DFT results

Crystal  Symmetry  System  Functional  Remark  Result  expt.
GaNiRuTi  P4mm  -  PBEsol  -  D(E) averaged from about 0.2 eV below to about 0.2 eV above E_F 0.387 states/eV per atom  -
VSi4C5  Imm2  on the lattice of NbSi4C5  r2SCAN  -  computed bandgap 0.0 eV  -
W2Ta  Fmmm  +0.75% uniaxial strain along [010]  PET-OMAD-S (machine-learned potential)  -  volume 16 A^3/atom  -
Zn5S2Se2Te  I-4m2  -  PBEsol  -  lowest ω_opt(Γ) (< 0 if imaginary) 45.29 cm⁻¹  -
InMn3N  Pm-3m  -  AM05  -  computed bandgap 0.0 eV  -
rock-salt scandium mononitride  -  -  PBE  without LO-TO splitting  highest optical phonon frequency at Γ 283 cm⁻¹  ScN (Fm-3m): highest zone-centre phonon = 340.7 cm⁻¹ (film, spectroscopic ellipsometry)
scandium aluminate  R3  -  PBEsol  -  unit cell dimension a 5.152 angstrom; lattice constant c 13.50 angstrom; ρ 3.852 g/cm^3; mean NN distance 1.936 angstrom  ScAlO3 (perovskite, Pnma): density = 4.28 g/cm³
CaCsI2Br  Pmmm  +2% biaxial strain in the (001) plane  PET-OMat-S (machine-learned potential)  -  volume 45 A^3/atom  -